Simulation summary

Rb4HCl3 (P4/mmm), (110) face, 9.7 Å thick film
functional: HSE06@PBE
calculated VBM–CBM gap: 3.8 eV

ordered GaSe0.5S0.5 (P-3m1), sheet, 3 layers thick
functional: r2SCAN+D3(BJ)
remark: doubtful
ionization energy: 6.0 eV

NiAgAl2 (R3m), (11-20) surface, 7.1 Å film
functional: DFT-r2SCAN
remark: doubtful: it includes the strain energy of another functional's geometry
surface energy per unit area: 1.2 J m⁻²

InGaSbAs (R3m), (11-20) face, 4.3 Å thick film
functional: DFT-PBEsol
surface energy per unit area: 0.5 J m⁻²

SbPO4 (P21/m), (010) face, 10.9 Å thick film
functional: DFT-PBEsol
average nearest-neighbor distance: 1.646 angstrom
film thickness t from the outermost nuclear positions: 9.526 angstrom
shortest interatomic contact: 1.528 angstrom

GeSiO4 (Pmmm), neutral Ge vacancy (site 1 of 2), 36-atom cell, from the pure elements
functional: PET-OMat-S (machine-learned potential)
defect formation enthalpy ΔH_f: 10.3 eV

ordered CdSe0.5S0.5 (P-4m2)
functional: DFT-r2SCAN
cell volume per atom: 27 A^3/atom

C (R-3m), sheet, 3 layers thick
functional: rev-vdW-DF2
electron work function: 4.4 eV
measured: C (P63/mmc): work function 4.8 eV (film, 7 layers, Kelvin probe force microscopy in ultra-high vacuum)

Ru2CoNi (Pmmm)
functional: DFT-PBEsol
remark: doubtful
total magnetic moment per atom: 0.3 Bohr magnetons per atom

Sr2SnS4 (Ama2), neutral strontium vacancy (6-fold site), 28-site supercell, all Δμ = 0 relative to the elemental phases
functional: DFT-PBEsol
remark: doubtful: it includes the strain energy of another functional's geometry
defect formation enthalpy ΔH_f: 7.2 eV

Pt2Mo-type VNi2 (Immm)
functional: DFT-PBE
enthalpy of formation: -0.3 eV/atom

In4AlPAs4 (R3m)
functional: DFT-PBE
enthalpy of formation: -0.3 eV/atom